{"formula": "CuGaI4", "sg": "I-4", "case": "external pressure of 0.5 GPa", "xc": "DFT-PBEsol", "lowest Γ-point phonon frequency excluding acoustic modes (imaginary reported as negative) [1/cm]": 40.96}
{"formula": "Ti2Zr2N3", "sg": "C2/m", "xc": "DFT (r2SCAN)", "electrical resistivity at 300 K [uOhm cm]": 26.3}
{"formula": "ordered AlP0.75As0.25", "sg": "R-3m", "xc": "optB88-vdW", "density of states N(E) averaged over approximately EF ± 0.2 eV [states/eV per atom]": 0.295}
{"formula": "Ti2TaCu3", "sg": "Pmmm", "case": "constrained to the Ti2TaAl3 lattice", "xc": "r²SCAN-L", "density of states N(E) averaged over approximately EF ± 0.2 eV [states/eV per atom]": 1.253}
{"formula": "FeNi4", "sg": "I4/m", "xc": "DFT-PBEsol", "polycrystalline longitudinal sound velocity [km s⁻¹]": 6.297, "transverse elastic wave velocity in the polycrystal [km s⁻¹]": 3.376, "elastic-constant Debye temperature TD [K]": 511.8}
{"formula": "Ti2TaN3", "sg": "Immm", "xc": "PET-OMat-S (machine-learned potential)", "lowest Γ-point phonon frequency excluding acoustic modes (imaginary reported as negative) [1/cm]": 72.09}
{"formula": "Cu4Bi", "sg": "I4/m", "xc": "DFT-PBEsol", "mean atomic volume [Å³ per atom]": 14.6}
{"formula": "Cd4N2BrI", "sg": "R-3m", "xc": "r²SCAN+SOC", "calculated VBM–CBM gap [eV]": 0.00}
{"formula": "Hf2Ti2O", "sg": "P4/mmm", "case": "-1% strain applied along the [110] axis", "xc": "hybrid DFT (HSE06)", "density of states N(E) averaged over approximately EF ± 0.2 eV [states/eV per atom]": 0.508, "ΔE vs. the undeformed cell [meV atom⁻¹]": 1.286, "tension-positive uniaxial stress [GPa]": -2.460}
{"formula": "ordered Mg0.75Hg0.25S", "sg": "P-43m", "xc": "PBEsol+D3(BJ)", "mean atomic volume [Å³ per atom]": 22.9}
{"formula": "CaF2-type cobalt disilicide", "case": "(110) plane strained biaxially by +2%", "xc": "SCAN+rVV10", "mean atomic volume [Å³ per atom]": 12.6, "experimental value": "unstrained CoSi2 (Fm-3m): volume 12.87 Å³/atom (diffraction)"}
{"formula": "Zr8CN", "sg": "Fm-3m", "xc": "DFT (r2SCAN)", "enthalpy of formation [eV/atom]": -0.57}